HgS (No. 31) was studied in r2SCAN, where its average volume per atom equals 24.6 Å^3/atom. Experimentally, HgS (F-43m) has a volume of 25.05 Å³/atom (diffraction).
Within r2SCAN, the Co_{Sn} defect in Ta₃Sn (No. 223) (12.5% Co doping) is found to have a lattice parameter a of 5.267 Å, an avg. dopant–NN distance (12 neighbors) of 2.868 Å and a relative change in mean atomic volume of -1.586 %.
ScAu₅ (No. 189) was studied in r2SCAN, where its density of states within about 0.4 eV of the Fermi energy equals 0.487 states/eV per atom.
A neutral Ni vacancy (4-fold site) in HfZrTiPdNi3As4 (P1) (33-atom cell, from the pure elements) was studied in PET-OMat-S (machine-learned potential), where its E_form equals 1.03 eV.
Within PBEsol, a neutral Sn vacancy (next to 1 Ag and 6 Au) in Au5Ag3In6Sn2 (Pmm2) (32-atom cell, from the pure elements) (remark: doubtful: this method may have relaxed the cell to another structure than the given one) is found to have an E_form of 1.32 eV.
Within r2SCAN+SOC, a LaIrIn₄(001) slab (No. 51) (22.3 Å slab) is found to have a density of states within about 0.2 eV of the Fermi energy of 0.295 states/eV per atom.
Within AM05, a neutral Ba vacancy (14-fold site) in Ba2Ca2PBiO (I4mm) (35-atom cell) (remark: doubtful: the moment doesn't fit the electron count, so bands are partly filled on this k-mesh) is found to have a net magnetic moment of the simulation cell (spin only) of 0.820 μ_B and a largest single-site spin moment (m_max) of 0.241 μ_B.
Within PBEsol+SOC, CsMnBr₃ (No. 194) (remark: not the ground state) is found to have a total magnetic moment per atom of 1.00 Bohr magnetons per atom.
Within LDA, a neutral Hf-on-Cu antisite in HfRh2Cu (P4/mmm) (32-atom cell) is found to have a density of states within about 0.4 eV of the Fermi energy of 0.508 states/eV per atom.
WPd₂Pt₆ (No. 71) was studied in PET-OMAD-S (machine-learned potential), where its B_0 equals 253 GPa.
ScIrBi (No. 216) was studied in vdW-DF3-opt1 (remark: doubtful: it includes the strain energy of another functional's geometry), where its ΔH_f equals -0.62 eV/atom.
Within PBEsol, K₂TlPO₄ (No. 121) is found to have a ΔH_f of -1.95 eV/atom.
A neutral P-on-As antisite (site 2 of 3) in Ga8P3As5 (P2) (32-atom cell, from the pure elements) was studied in PBEsol, where its E_form equals -0.17 eV.
Within r2SCAN, a LaNiAs₂(100) slab (No. 129) (4.0 Å slab) is found to have a mean nearest-neighbour distance of 2.470 Å, a distance between the top and bottom atomic planes of the slab of 3.236 Å and a shortest interatomic distance d_min of 2.290 Å.
Within PBEsol, O substituting for N in Zr3InN2 (P63/mmc) (1 in 12) is found to have a density of states within about 0.4 eV of the Fermi energy of 0.453 states/eV per atom.
Within HSEsol, Ga₂O₃ (No. 194) is found to have a calculated max. energy gap near E_F of 3.835 eV and a calculated HOMO-LUMO energy gap ΔE_HL of 3.835 eV. Experiment gives Ga2O3 (β, monoclinic) a band gap of 4.6 eV (direct, approximate).
MgSeO₃ (No. 62) was studied in DD-r2SCANH, where its calculated max. energy gap near E_F equals 6.688 eV and its calculated HOMO-LUMO energy gap ΔE_HL equals 6.688 eV.
Within optB88-vdW, the neutral V_{Sc} defect (site 3 of 3) in ordered YSc₂.₅In₀.₅N₄ (No. 12) (32-atom supercell) (remark: doubtful: the moment doesn't fit the electron count, so bands are partly filled on this k-mesh) is found to have a net magnetic moment of the simulation cell (spin only) of 1.7 μ_B and a largest single-site spin moment (m_max) of 0.453 μ_B.
Within HISS, the (10-10) surface of MgZn5Se4Te2 (P31m) (12.4 Å film) is found to have an E_vac − E_VBM of 6.50 eV.
a Ba₂CdB₂O₆(100) slab (No. 12) (4.2 Å slab) was studied in HSE06, where its E_vac − E_VBM equals 4.68 eV.
Within r2SCAN, a Fe₃Pt₂Pd(001) slab (No. 10) (6.5 Å slab) is found to have a total magnetic moment per atom of 1.76 Bohr magnetons per atom.
The neutral V_{Nb} defect in NbS₂F₂ (No. 2) (30-atom supercell) was studied in HSE06+D3(BJ) (remark: doubtful), where its calculated max. energy gap near E_F equals 1.161 eV.
Cu₂InFeSe₄ (No. 121) was studied in PBEsol, where its average volume per atom equals 22.1 Å^3/atom.
Within SG4, ordered Cd₀.₄Hg₀.₄Zn₀.₂Se (No. 119) is found to have a c33 of 66.34 GPa, a c44 of 22.93 GPa and a VRH Poisson's ratio of 0.366.